- O3 Sn1 Zr1 (space group R-3): AMSET without the carriers' screening of phonons (r2SCAN's bands fitted to HSE06's, with spin-orbit coupling) Seebeck coefficient with 10¹⁹ holes per cm³ at 900 K by AMSET 337 μV/K, rate at which polar phonons scatter holes in the pure crystal at 900 K 429.5 per ps, share of polar phonons in the pure crystal's scattering of holes at 900 K 94 %
- C6 Yb1 (space group P6_3/mmc): DFT (r2SCAN) depth of absorption at 30.4 nm by TDDFT 14.4 nm, depth of absorption at 58.4 nm by TDDFT 7.1 nm, reflectance at 30.4 nm by TDDFT 2.36 %, reflectance at 58.4 nm by TDDFT 15.7 %
- Ru1 Sc2 Zn3 (space group P6_3/mmc), spin-orbit: if heavy: r2SCAN with the coupling to phonons Sommerfeld coefficient γ in r2SCAN, with any correction for spin-orbit coupling 16.62 mJ/(mol K²)
- Ga1 La1 Pd2 (space group Pnma): DFT (r2SCAN) density 8.80 g/cm³, energy above competing phases -24 meV/atom, cohesive energy 4.64 eV/atom, states at Fermi level 0.46 per eV per atom
- 413 MAX phase AlTi4N3: r2SCAN, for the best-conducting or the mean polarisation (remark: above a zero of ε1 at 1.24 eV that is too damped to count) energy of the lowest plasmon for the best-conducting or the mean polarisation 13.58 eV
- Ni2 O8 Sr1 V2 (space group I4_1cd): r2SCAN+U density 4.67 g/cm³, energy above competing phases -8 meV/atom
- Ca5Zn3 (space group I4/mcm): DFT (r2SCAN) net moment 0.05 μB per atom
- CaNb2O6 (calcium metaniobate) (space group P2_1/c): DFT (r2SCAN) volume 12.4 Å³ per atom [experiment: CaNb2O6 (Pbcn): volume 12.41 Å³/atom (diffraction)]
- Al2 Si1 Te1 (space group Pna2_1): DFT (r2SCAN) energy of formation -0.19 eV per atom
- Y2CuAu (space group P21/m): DFT (r2SCAN) shear modulus 17 GPa, Young's modulus 47 GPa
- GaAl3As4 (space group P-43m): G0W0@r2SCAN, with spin-orbit coupling where it matters, at 300 K density-of-states mass of the holes by G0W0 0.85 mₑ
- Ag1 Al1 O4 Si1 (space group R3c): DFT (r2SCAN) shear modulus 27 GPa, Young's modulus 70 GPa
- NaCaMnO4 (space group Pnma): r2SCAN+U net moment 0.00 μB per atom
- Ba2 Bi2 O5 (space group P2_1/c): DFT (r2SCAN) net moment 0.00 μB per atom
- AlSiCN (space group P3m1): DFT (r2SCAN) largest coupling of a longitudinal thickness vibration 2.4 %, largest longitudinal piezoelectric strain coefficient 2.6 pC/N, largest longitudinal piezoelectric stress coefficient 1.01 C/m², largest transverse coefficient e31,f of a clamped film 0.60 C/m², largest longitudinal piezoelectric voltage coefficient 27.2 mV m/N, largest harvesting figure e31,f²/ε 4.4 GPa
- Lu1 Na1 O6 Ti2 (space group Pmn2_1): HSEsol volume 10.5 Å³ per atom
- Ca1 Pb3 Se4 (space group Cmmm): HSEsol (remark: without LO-TO splitting) top optical phonon 183 cm⁻¹
- Ruddlesden–Popper Ba3Zr2O7: r2SCANh energy of formation -3.49 eV per atom
- Sc3Pt2 (space group P4/mbm): r2SCAN+rVV10, from the Fermi surface mean plasma frequency 2.80 eV
- In2 Te1 (space group R-3m): r2SCAN+rVV10 shear modulus 16 GPa, Young's modulus 41 GPa
- Au1 Hf1(201) (space group P4/mmm): DFT (r2SCAN) work function 4.03 eV
- double perovskite Ba2CaTeO6: r2SCANh net moment 0.00 μB per atom
- stannite copper magnesium tin sulfide: r2SCAN+rVV10 volume 20.4 Å³ per atom
- P1 Sb3 Sn2 Zn2(001) (space group C2): r2SCAN+rVV10 (remark: may be polar) surface energy 0.71 J/m²